We ran r2SCANh on Ra2ThTiO6 (Fm-3m) and found that its calculated band gap is 4.11 eV.

When cadmium disulfate (C2) is calculated with HSE06 hybrid DFT, the calculated band gap is 6.11 eV.

When PdO2 (Pnnm) is calculated with HSE06 hybrid DFT, the calculated band gap is 1.40 eV.

Experiment gives LiAsSe2 (Cc) a band gap of 1.11 eV (powder). We ran r2SCAN+D4 on β-LiAsSe2 and found that its calculated band gap is 0.83 eV.

We ran r2SCAN meta-GGA on potassium calcium iodide (Cmcm) and found that its calculated band gap is 4.06 eV.

We ran HSE06 hybrid DFT on KH4F5 (I41/a) and found that its calculated band gap is 10.03 eV.

We ran HSE06+D3 on BiCdO2Cl (I4mm) and found that its calculated band gap is 2.54 eV.

When KPdAlCl6 (P21/m) is calculated with r2SCAN+rVV10, the calculated band gap is 1.27 eV.

When Te3O8 (C2) is calculated with HSE06 hybrid DFT, the calculated band gap is 3.05 eV.

When Na2Pd3S4 (Immm) is calculated with HSE06 hybrid DFT, the calculated band gap is 1.03 eV.

When HgAu3AsO4 (P1) is calculated with HSE06+D3, the calculated band gap is 1.19 eV.

We ran HSE06 hybrid DFT on LaBiCu2S4 (P21) and found that its calculated band gap is 2.02 eV.

We ran HSE06 hybrid DFT on Na5Ag3F8 (R-3m) and found that its calculated band gap is 3.79 eV.

When Re11Pd2Al7 (P4/mmm) is calculated with DFT (PBE), the calculated band gap is 0.00 eV.

When Si4As2S11 (Cm) is calculated with HSE06 hybrid DFT, the calculated band gap is 3.27 eV.

We ran r2SCAN+U on MgMoO3 (Cc) and found that its calculated band gap is 1.09 eV.